DFT results

(100) orthorhombic silver antimony sulfide surface (Pnma, orthorhombic), 15.4 Å slab
functional: HSE06
computed direct gap Eg,dir: 1.570 eV
observed: bulk AgSbS2 (miargyrite, monoclinic, Cc): band gap 1.72 eV (powder, diffuse reflectance spectroscopy)

NbGe2 (P6422), (0001) surface, 11.3 Å film
functional: PET-MAD-S 1.6 (machine-learned potential)
E_surf: 1.78 J m-2

(100) tetragonal LaCuCoP2 surface (I-4m2, tetragonal), 5.9 Å slab
functional: HSE06
magnetic moment: 0.21 Bohr magnetons per atom

PtPd5 (P-6m2), (11-20) surface, 6.8 Å film
functional: PET-OMAD-S (machine-learned potential)
E_surf: 1.86 J m-2

tetragonal SrAu2ZnSn (I-4m2, tetragonal), neutral Sn_Au, 25 atoms per supercell
functional: r2SCAN
average outward displacement of the defect's nearest neighbors: 0.058 Å
maximum displacement of a host atom from its unrelaxed position: 0.120 Å

L12 Pt3Ag (Pm-3m), (311) surface, 5.9 Å film
functional: HSEsol
DOS near EF (about ±0.2 eV): 0.680 states/eV per atom

Sn2Si5C (Cm)
functional: PET-OMAD-S (machine-learned potential)
Hill shear modulus: 45.66 GPa
Hill Young's modulus EH: 116.4 GPa
Hill-averaged Poisson ratio: 0.275
estimated Vickers hardness (empirical correlation): 6.895 GPa
longitudinal sound velocity vl (polycrystalline): 6.033 km s⁻¹
transverse wave speed cT in a polycrystalline solid: 3.361 km s⁻¹

(110) tetragonal germanium phosphide surface (I4mm, tetragonal), 10.0 Å slab
functional: r2SCAN
computed Eg: 0.00 eV
observed: bulk GeP (C2/m): band gap 0.9 eV

(101) tetragonal CaLa2Cu2O6 surface (I4/mmm, tetragonal), 11.1 Å slab
functional: r2SCAN+D3(BJ)
computed Eg: 0.00 eV

MgTaGe (P4/nmm), (100) surface, 11.9 Å film
functional: LDA
workfunction: 4.38 eV

(10-10) trigonal BaMnP2Se8 surface (P-3, trigonal), 10.5 Å slab
functional: r2SCAN+rVV10
ionization potential (IP): 5.91 eV

monoclinic BeAs2 (C2/c, monoclinic), P_As (site 2 of 5), substitution level 1/16
functional: HSE06
remark: doubtful: it includes the strain energy of another functional's geometry
substitution energy: -0.04 eV

rhombohedral InAl4P3Sb2 (R3m, rhombohedral), Sn_In, substitution level 1/4
functional: r2SCAN+SOC
substitution energy: 1.51 eV

hexagonal Sc3Pd2In3 (P-62m, hexagonal)
functional: PBEsol
DOS near EF (about ±0.4 eV): 0.586 states/eV per atom

monoclinic Ta2Mo3S5Se5 (Cm, monoclinic), 2D form, 1 monolayer
functional: rVV10
computed Eg: 0.00 eV

monoclinic InRhBr6 (C2, monoclinic), 2D form, 1 monolayer
functional: MACE-MPA-0+D3(BJ) (machine-learned potential)
cleavage energy Ecl: 0.19 J m-2